At the r2SCAN level, zinc germanium dinitride (P2₁/c, monoclinic) (remark: doubtful: it includes the strain energy of another functional's geometry) shows an enthalpy of formation of -0.27 eV per atom.
According to revTPSS, CoTa2O6 (P42/mnm) (spins alternating (001) planes) has a magnetization M of 0.00 μB per atom.
According to PBE, dibarium titanate (I4/mmm, tetragonal) has a bulk modulus of 101 GPa.
At the HSE06@PBE level, cubic plumbous fluoride (+3% [110]/[001] shear strain) shows a calculated minimum direct band gap of 5.890 eV. As measured, unstrained PbF2 (Fm-3m) has a band gap of 5.84 eV (298 K, reflectance).
According to PBE, BaMgIrO₄ (I4mm, tetragonal) (remark: doubtful: it includes the strain energy of another functional's geometry) has an enthalpy of formation of -1.52 eV per atom.
At the MACE-MPA-0 (machine-learned potential) level, BaPdNiAs₂ (I4̄m2, tetragonal) ((110) in-plane biaxial strain of +0.5%) shows an E_strain of 0.233 meV atom⁻¹ and an average in-plane stress (tensile positive) of 0.347 GPa.
According to r2SCAN, ordered Mg₀.₃₇₅Zn₀.₆₂₅S (Pm, monoclinic) ((100) in-plane biaxial strain of -2%) has a calculated minimum direct band gap of 2.983 eV.
At the PBE+D2 level, YCo₄Si (P6̄m2, hexagonal) (remark: doubtful: it includes the strain energy of another functional's geometry) shows an enthalpy of formation of -0.33 eV per atom.
According to rev-vdW-DF2, SnNbS₂Se₂ (P3m1, trigonal) has a DOS within ~0.2 eV of E_F of 0.557 states/eV per atom.
According to PBE, MnGe4Se2Te3 (I4mm) (remark: doubtful) has a DOS within ~0.2 eV of E_F of 0.077 states/eV per atom and a spin polarization near E_F of 27.63 %.
According to MACE-MPA-0 (machine-learned potential), GeC3O8 (C2) has a volume per atom of 9.4 Å³/atom.
At the SevenNet-0 (machine-learned potential) level, AsNbO₄ (Cmmm, orthorhombic) shows a volume per atom of 12.4 Å³/atom.